Ti2TlC MAX phase (10-12) surface by DFT (r2SCAN) -> work function 3.35 eV
defect chalcopyrite cadmium indium telluride by r2SCAN's bands fitted to HSE06's (with spin-orbit coupling) -> E_CBM − E_VBM of the bands used (HSE06+SOC) 1.44 eV
Hf2NbAl intermetallic (space group Cmcm) by OFR2 -> theoretical density 10.42 g/cm3, N(EF) 0.72 per eV per atom
Zr3TiO8 (space group I-42m) by r2SCAN+rVV10 -> computed minimum direct band gap 3.99 eV
Cu2TiSe3 (copper titanium selenide) (space group C2/m) by strained cells' stresses (r2SCAN+rVV10) -> longitudinal modulus used as AMSET input 103 GPa
ordered W0.2Mo0.8 (space group C2/m) by DFT (r2SCAN) -> r2SCAN electron-phonon resistivity at room temperature in the lowest-resistivity direction 5.59 micro-ohm cm
clinoenstatite (MgSiO3) (space group P21/c) by DFT (r2SCAN) -> modulus of rigidity 79 GPa, Young's modulus E 192 GPa [experimental value: MgSiO3 (orthorhombic perovskite (Pbnm), Pnma): shear modulus 175 GPa (300 K, Brillouin light scattering); MgSiO3 (phase not stated): Young's modulus 90 GPa (ceramic)]
Ruddlesden–Popper Sr3V2O7 by harmonic phonons (r2SCAN+U, with PBEsol+U's Born charges) -> softest zone-centre optic mode frequency (r²SCAN+U, negative when imaginary) 84 1/cm, ω_max(Γ) (r2SCAN+U, no LO-TO splitting) 714 1/cm, min ωph(q) over cell-doubling q (r2SCAN+U, < 0 if imaginary) -600 1/cm, imaginary soft-mode frequency from r2SCAN with a Hubbard U correction (most negative value, 0 if none) -600 1/cm, phonon ω_max (r2SCAN+U) 789 1/cm
Ca2MnIr3 intermetallic (space group R-3m) by DFT (r2SCAN) -> stabilisation of the most favourable collinear or non-collinear magnetic structure with respect to FM 38 meV per magnetic atom
Cu2Ta4O11 (copper tantalum oxide) (space group C2/c) by DFT (r2SCAN) -> r2SCAN-BTE phonon thermal conductivity at room temperature, maximised over all directions 2.08 W m-1 K-1
NaCl-type tin monoarsenide by DFT (r2SCAN) -> volume per atom 23.8 A^3/atom
TaCo2B2 (tantalum cobalt boride) (space group I4/mmm), (110) facet, NM calculation by DFT (r2SCAN) -> surface energy σ 3.40 J m⁻²
Mn3N (manganese nitride) (space group P6322) by DFT (r2SCAN) -> B0 92 GPa
ZnIn2TeS3 (space group P2/m) by perturbation theory (r2SCAN) -> ε∞ used in AMSET 6.6
Cd3SbCl3 (space group Pm) by r2SCAN+rVV10 -> theoretical density 4.20 g/cm3, decomposition energy (negative if stable) 96 meV per atom, E_coh 2.38 eV/atom
dizinc stannate (space group P4122) by DFT (r2SCAN) -> B0 165 GPa [experimental value: Zn2SnO4 (inverse cubic spinel, Fd-3m): bulk modulus 150 GPa (300 K, high-pressure synchrotron powder XRD)]
In2Ge3Bi2 (space group Pnnm) by r2SCAN+rVV10 -> E_form 0.22 eV/atom
yttrium zirconate pyrochlore by DFT (r2SCAN) -> ε_inf 4.37, min. optical phonon freq. 52 1/cm, highest zone-centre vibrational frequency including the LO shift 778 1/cm
wurtzite-derived Mg2SbN3 by strained cells' stresses (r2SCAN+rVV10) -> longitudinal modulus used as AMSET input 212 GPa
HfCoSn intermetallic (space group P-62m) by DFT (r2SCAN) -> B0 149 GPa
La2RhZn16 intermetallic (space group R3m) by DFT (r2SCAN) -> volume per atom 16.2 A^3/atom
NdSbTe (space group P4/nmm) by Meep, on r2SCAN+rVV10 -> wire-grid PER at 248 nm 33.5 dB, WGP transmission T (λ = 248 nm) 47 %
BiMg2FeO6 (bismuth magnesium iron oxide) (space group R3), double counting: following, bands: pbesol, kelvin: 600, wavelength: 633 by PBEsol+DMFT at 600 K with no U on the anions -> PM-state gap in the DMFT optical-response calculation 0.6 eV, DMFT reflectance at 633 nm 16 %, absorption coefficient at a wavelength of 633 nm from dynamical mean-field theory 2.1 per μm, photon energy at which an insulator's DMFT absorption coefficient reaches 5 μm⁻¹ 2.2 eV, DMFT solar absorptance of an insulating film 200 nm thick 48 %
La6Ga11NbO28 (lanthanum gallium niobium oxide) (space group C2) by DFT (r2SCAN) -> E_form -2.73 eV/atom
Ho3CrO6 (holmium chromium oxide) (space group R-3) by DFT (r2SCAN) -> theoretical density 8.10 g/cm3, decomposition energy (negative if stable) 28 meV per atom
Sc4PtGa3 (space group Pmm2) by DFT (r2SCAN) -> B0 92 GPa
NdScO3 (space group P63cm) by DFT (r2SCAN) -> modulus of rigidity 69 GPa, Young's modulus E 179 GPa
LaGdO2 (space group R-3m) by DFT (r2SCAN) -> theoretical density 8.56 g/cm3, decomposition energy (negative if stable) 32 meV per atom, E_coh 6.46 eV/atom, N(EF) 0.30 per eV per atom
CH2ClF (space group P21) by the Bethe-Salpeter equation for an X-ray absorption spectrum (on r2SCAN's bands) -> Bethe–Salpeter Cl 1s photoabsorption cross section at the lowest-energy peak 0.32 Mb
CuAu-ordered In0.5Ga0.5P (space group P-4m2) by B3LYP -> E_form -0.44 eV/atom
HfMoO4 (hafnium molybdenum oxide) (space group I41/amd) by r2SCAN+U -> E_form -2.93 eV/atom
Sc5Ge4 (space group Pnma) by DFT (r2SCAN) -> total magnetic moment per atom 0.00 μB/atom